First-principles data

Calculations on trigonal Cr$_4$Zn$_2$CN [P$\bar{3}$m1, #164] with BLYP yield a near-Fermi-level density of states (DOS, window half-width ≈ 0.2 eV) of 0.793 states/eV per atom.
Calculations on trigonal Ta$_2$TiSi$_2$C$_5$ [P3m1, #156] with HSE06 yield a theoretical E$_{gap}$ of 0.00 eV.
With AM05, we obtain for cubic Sr$_3$GeO$_5$ [P$\bar{4}$3m, #215] a volume per atom of 16.6 A^3/atom.
With GGA-PBEsol, we obtain for cubic NiAu [Pm$\bar{3}$m, #221] (on the lattice of PdAu) a near-Fermi-level density of states (DOS, window half-width ≈ 0.2 eV) of 1.515 states/eV per atom, an average band velocity magnitude at E$_F$ of 2.094 10⁵ m/s, a degree of spin polarisation around E$_F$ of -66.08 % and a largest local spin magnetic moment μ$_{spin}$ of 0.352 μB.
With HSE06, we obtain for orthorhombic Mg$_3$STe$_2$ [Imm2, #44] a theoretical direct band gap of 2.954 eV and a directionally averaged hole effective mass (harmonic mean) of 0.662 m_e.
With GGA-PBEsol, we obtain for NiAs-type ScTe (-2.4% uniaxial strain along [11-20]) a volume per atom of 24.4 A^3/atom.
Calculations on InPbBi [Pnma] with LAK (remark: doubtful) yield a near-Fermi-level density of states (DOS, window half-width ≈ 0.4 eV) of 0.454 states/eV per atom.
In the lab, LaLuO3 (Pnma) shows an optical gap of 5.6 eV (at an unstated temperature, on a single crystal). Calculations on orthorhombic LaLuO$_3$ [Pnma, #62] (-1.2% biaxial strain in the (100) plane) with r²SCAN yield a theoretical direct band gap of 4.706 eV.
Calculations on Sn3Si2 [R-3m] (-2% biaxial strain in the (0001) plane) with vdW-DF-C09 yield a near-Fermi-level density of states (DOS, window half-width ≈ 0.2 eV) of 0.088 states/eV per atom, a ΔE vs. the undeformed cell of 8.809 meV/atom and a mean in-plane stress (negative in compression) of -2.350 GPa.
With SevenNet-0 (machine-learned potential), we obtain for tetragonal Hf$_2$ZrGeO$_8$ [I$\bar{4}$2m, #121] a formation energy of -3.05 eV/atom.
With SevenNet-0 (machine-learned potential), we obtain for monoclinic Pd$_3$Si$_4$ [C2/m, #12] (+2% biaxial strain in the (100) plane) a ΔE vs. the undeformed cell of 4.154 meV/atom and a mean in-plane stress (negative in compression) of 2.091 GPa.
Calculations on orthorhombic ordered In$_{0.5}$Al$_{0.25}$Ga$_{0.25}$P$_{0.5}$As$_{0.5}$ [Cmm2, #35] with HSE06 yield a theoretical E$_{gap}$ of 1.53 eV.
With r²SCAN, we obtain for orthorhombic ordered Cd$_{0.6}$Hg$_{0.4}$S [Imm2, #44] a directionally averaged hole effective mass (harmonic mean) of 0.244 m_e.
With HSE06, we obtain for rhombohedral CaTiCl$_6$ [R$\bar{3}$, #148] an a of 6.410 Å, a lattice parameter c of 17.51 Å, a density ρ of 2.404 g/cm^3 and a nearest-neighbor distance averaged over all atoms of 2.392 Å.
With SCAN, we obtain for orthorhombic Pt$_2$Ni$_3$IrAl$_6$ [Amm2, #38] (remark: doubtful: it includes the strain energy of another functional's geometry) a formation energy of -0.98 eV/atom.
Calculations on orthorhombic C6H18AlCl3N2 [Pnma] (uniaxially strained by +2% along [100], zero transverse strain) with rVV10 yield an electron effective mass of 1.26 m_e.